{"compound": "Pd2Cu2Sn", "space_group": "C2/m, #12", "method": "HSE", "remark": "doubtful: it includes the strain energy of another functional's geometry", "formation energy [eV per atom]": -0.4}
{"compound": "BaCu4Sb2", "space_group": "R-3m, #166", "method": "r²SCAN", "formation energy [eV per atom]": -0.3}
{"compound": "Ir7Ge2Si2", "space_group": "P3m1", "method": "vdW-DF-C09", "remark": "doubtful: it includes the strain energy of another functional's geometry", "formation energy [eV per atom]": -0.1}
{"compound": "Ti4Ag3AuCd8", "space_group": "I4/mmm, #139", "method": "MACE-MPA-0 (machine-learned potential)", "formation energy [eV per atom]": 0.0}
{"compound": "Rb2ZnGeSe4", "space_group": "P4/nbm, #125", "method": "GGA-PBEsol", "formation energy [eV per atom]": -0.8}
{"compound": "Fe2PtAlC", "space_group": "P4/mmm, #123", "method": "DFT-LDA", "remark": "doubtful", "formation energy [eV per atom]": -0.2}
{"compound": "Pd2NiSn4", "space_group": "C2/m, #12", "method": "r²SCAN", "formation energy [eV per atom]": -0.3}
{"compound": "Co3Ga2Al", "space_group": "I4/mmm, #139", "system": "I4/mmm chemical order, 56% hetero-pairs", "method": "r²SCAN", "formation energy [eV per atom]": -0.3}
{"compound": "Ge2Hg2S3Te", "space_group": "Cm, #8", "method": "GAM", "remark": "doubtful: it includes the strain energy of another functional's geometry", "formation energy [eV per atom]": 0.1}
{"compound": "Ta2SnSe4", "space_group": "Imm2, #44", "method": "PET-OMat-S (machine-learned potential)", "formation energy [eV per atom]": -0.7}
{"compound": "Mg2CdHgSeTe3", "space_group": "Pm, #6", "method": "HSE", "formation energy [eV per atom]": -0.8}
{"compound": "C10H8", "space_group": "P21/c, #14", "method": "SevenNet-0+D3(BJ) (machine-learned potential)", "formation energy [eV per atom]": -0.1, "experiment": "formation enthalpy = 78.53 kJ/mol (298.15 K, combustion calorimetry)"}
{"compound": "ZrV2C2", "space_group": "Immm, #71", "method": "PET-MAD-S 1.6 (machine-learned potential)", "formation energy [eV per atom]": -0.8}
{"compound": "Hf8W", "space_group": "I4/mmm", "method": "rev-vdW-DF2", "remark": "doubtful: it includes the strain energy of another functional's geometry", "formation energy [eV per atom]": 0.1}
{"compound": "AgAu2Sn", "space_group": "Cmc21, #36", "method": "HSE", "formation energy [eV per atom]": 0.0}
{"compound": "NbRu5Si4", "space_group": "P4/mmm, #123", "method": "optB88-vdW", "remark": "doubtful: it includes the strain energy of another functional's geometry", "formation energy [eV per atom]": -0.4}
{"compound": "Sr2PtH4", "space_group": "I4/mmm", "method": "r²SCAN", "formation energy [eV per atom]": -0.7}
{"compound": "MgTaPd6", "space_group": "P4/mmm, #123", "method": "BLYP", "formation energy [eV per atom]": -0.6}
{"compound": "Hf5P4", "space_group": "I4/m, #87", "method": "BEEF-vdW", "formation energy [eV per atom]": -0.9}
{"compound": "Sn2ZrS4Te2", "space_group": "P-3m1, #164", "method": "HSE", "remark": "doubtful: it includes the strain energy of another functional's geometry", "formation energy [eV per atom]": -0.7}
{"compound": "PbSn2Zn2Te5", "space_group": "I4mm", "method": "PET-OMat-S (machine-learned potential)", "formation energy [eV per atom]": -0.2}
{"compound": "Ag2CdGeS3Se", "space_group": "Cm, #8", "method": "SCAN", "remark": "doubtful: it includes the strain energy of another functional's geometry", "formation energy [eV per atom]": -0.4}
{"compound": "MoRu", "space_group": "R-3m, #166", "method": "GGA-PBEsol", "formation energy [eV per atom]": 0.1}
{"compound": "PtCu3Al6", "space_group": "P3m1", "method": "DFT-LDA", "remark": "doubtful: it includes the strain energy of another functional's geometry", "formation energy [eV per atom]": -0.4}
{"compound": "Co8Fe4Si3Ge", "space_group": "Pm-3m, #221", "method": "SevenNet-0 (machine-learned potential)", "formation energy [eV per atom]": -0.4}
{"compound": "Mo2GeSe6", "space_group": "C2/m, #12", "method": "rev-vdW-DF2", "formation energy [eV per atom]": -0.4}
{"compound": "CsLuCdS3", "space_group": "Cmcm, #63", "method": "r²SCAN", "formation energy [eV per atom]": -1.6}
{"compound": "C6H14AuN4O12", "space_group": "P-1, #2", "method": "r²SCAN", "remark": "doubtful: it includes the strain energy of another functional's geometry", "formation energy [eV per atom]": -0.8}
{"compound": "Ag2InGaSeTe3", "space_group": "P1, #1", "system": "P1 chemical order, 50% hetero-pairs", "method": "GGA-PBEsol", "formation energy [eV per atom]": -0.2}
{"compound": "Hg5ZnSe5Te", "space_group": "Pmm2, #25", "method": "GGA-PBEsol", "formation energy [eV per atom]": -0.2}
{"compound": "Cu6MgGe", "space_group": "P4/mmm, #123", "method": "GGA-PBEsol", "formation energy [eV per atom]": 0.0}
{"compound": "Cu3SbSe4", "space_group": "Pc, #7", "method": "GGA-PBEsol", "formation energy [eV per atom]": -0.1, "experiment": "Cu3SbSe4 (I-42m): formation enthalpy = -178.6 kJ/mol (298 K, EMF)"}